Computed values

Q: What does r2SCAN give for orthorhombic MoMn2AlB4 (space group Pmmm)?
A: The D(E) averaged from about 0.2 eV below to about 0.2 eV above E_F is 0.377 states/eV per atom, the DOS spin polarization near E_F is -36.39 %, the Voigt–Reuss–Hill shear modulus is 152.4 GPa, the polycrystalline Young's modulus (Hill) is 371.3 GPa, the largest local magnetic moment (spin contribution) is 2.065 μB and the ν_H is 0.218.

Q: What does MACE-MPA-0 (machine-learned potential) give for trigonal AgNi8CuSn2 (space group P3m1)?
A: The lowest zone-centre optic mode frequency (negative when imaginary) is 43.62 1/cm.

Q: What does r2SCAN give for monoclinic LiRuO3 (space group P2_1/c) (remark: doubtful: it includes the strain energy of another functional's geometry)?
A: The E_form is -1.4 eV/atom.

Q: What does r2SCAN give for tetragonal Zr3Au5 (space group P4/mmm)?
A: The D(E) averaged from about 0.2 eV below to about 0.2 eV above E_F is 0.612 states/eV per atom.

Q: What does r2SCAN give for TaNb3Ni8 (space group P3m1) (+0.5% biaxial strain in the (10-10) plane)?
A: The lattice parameter c is 7.782 Å, the crystallographic density D_x is 10.10 g/cm³, the mean nearest-neighbour distance is 2.485 Å, the min. Ta–1NN distance is 2.743 Å, the longest center-to-vertex distance in the Ta coordination polyhedron is 3.024 Å and the lattice strain Δd/d_0 of the (10-10) planes is -0.431 %.

Q: What does rVV10 give for C7H3IN4 (space group P21) (at 1.5 GPa)?
A: The cell volume per atom is 12 Å3/atom.
Measurements on C7H3IN4 (P21) at ambient pressure find a volume of 13.22 Å³/atom (100 K, diffraction).

Q: What does HSE06 give for monoclinic NaMg2AlSeS3 (space group Cm) (biaxially strained by +2% in the (010) plane)?
A: The m_e* is 0.27 mₑ.

Task: estimate the r2SCAN result for tetragonal TiIr2Ni (space group I-4m2).
Answer: E_form -0.5 eV/atom

Q: What does PET-MAD-S 1.6 (machine-learned potential) give for monoclinic InAlBAs3 (space group Pm) (Pm-type order, 56% pairs of dissimilar atoms)?
A: The energy relative to the P3m1 ordering with 33% unlike pairs is -46.56 meV atom⁻¹.

Q: What does PET-OMat-S (machine-learned potential) give for Ba2CaAs2 (space group Cmc21)?
A: The E_form is -1.1 eV/atom.

Task: estimate the SevenNet-l3i5 (machine-learned potential) result for monoclinic Fe3Pt8 (space group C2/m).
Answer: B_0 213 GPa

Task: estimate the PBEsol result for orthorhombic LaTa3O9 (space group Pnma).
Answer: E_form -3.1 eV/atom

Q: What does TPSS give for tetragonal MgPdAu6 (space group I4/mmm) (biaxially strained by -2.4% in the (001) plane)?
A: The reflectance (589 nm) is 63.13 %, the RI at 589 nm is 1.703, the imaginary refractive index (589 nm) is 3.343, the RI at 193 nm is 1.454 and the imaginary refractive index (193 nm) is 1.514.

Task: estimate the HSE06 result for orthorhombic Fe5Ir (space group Amm2) (under +0.75% shear between [100] and [001]) (remark: doubtful).
Answer: largest local magnetic moment (spin contribution) 3.039 μB

Q: What does PET-OMAD-S (machine-learned potential) give for trigonal In3AlN3P (space group P3m1)?
A: The cell volume per atom is 16 Å3/atom.

Q: What does r2SCAN give for tetragonal Zr2CrAg (space group P4/mmm) (biaxially strained by +2% in the (001) plane)?
A: The D(E) averaged from about 0.2 eV below to about 0.2 eV above E_F is 0.935 states/eV per atom, the average band velocity magnitude at E_F is 3.247 10⁵ m/s and the average in-plane stress (tensile positive) is 1.779 GPa.

Q: What does SevenNet-0+D3(BJ) (machine-learned potential) give for trigonal In4B2P5As (space group P3m1) (remark: without LO-TO splitting)?
A: The top zone-centre optical mode is 556 1/cm.

Q: What does rev-vdW-DF2 give for H2Zn2O3 (space group P-3m1)?
A: The E_form is -1.3 eV/atom.

Task: estimate the HSE06 result for VWB4 (space group Pmma).
Answer: cell volume per atom 8 Å3/atom

Task: estimate the PBEsol result for tetragonal Y2O2Te (space group I4/mmm) (biaxially strained by +1% in the (110) plane).
Answer: static dielectric constant ε_0 24

Task: estimate the r2SCAN result for Zr3Ga5 (space group Pmmm) (on the lattice of Ti3Ga5).
Answer: D(E) averaged from about 0.2 eV below to about 0.2 eV above E_F 0.362 states/eV per atom

Task: estimate the MS2 result for tetragonal BeAg2GeS4 (space group I-4).
Answer: m_e* 0.23 mₑ

Q: What does mBEEF give for rhombohedral In4GaAs4Sb (space group R3m)?
A: The cell volume per atom is 29 Å3/atom.

Task: estimate the PET-OMat-S (machine-learned potential) result for cubic Nb4Fe4Ru4Al3Ga (space group P-43m) (remark: without LO-TO splitting).
Answer: top zone-centre optical mode 360 1/cm